| formula | symmetry | case | method | calculated bandgap [eV] | experiment |
|---|---|---|---|---|---|
| InHgRbF₆ | Pmmm | - | r²SCAN+rVV10 | 2.46 | - |
| cinnabar-type HgSe | - | - | HSE06 | 1.56 | HgSe (F-43m): band gap = 0.0 eV (zero-gap material) |
| Lu₂Ba₃O₆ | R-3c | start: r²SCAN | GW (G₀W₀@r²SCAN) | 5.41 | - |
| BeLiBN₂ | I-4m2 | - | r²SCAN | 3.59 | - |
| KCs₃O₂ | R-3m | - | HSE06 | 1.66 | - |
| WSn₂MgO₆ | R3m | - | r²SCAN+rVV10 | 2.03 | - |
| MgAu2O4 | I41/a | - | HSE06 | 2.94 | - |
| WNa₄O₅ | C2/m | - | PBE | 3.37 | - |
| AuAgCs₂S₂ | Pmma | - | HSE06 | 2.82 | - |
| BeBa₂Li₂Si₅O₁₄ | C2 | - | r²SCAN | 5.70 | - |
| A15 AlNb₃ | - | - | r²SCAN | 0.00 | band gap = 0 eV (a metal, no gap) |
| Ga₂BaTe₄ | Cccm | - | r²SCAN+rVV10 | 0.82 | - |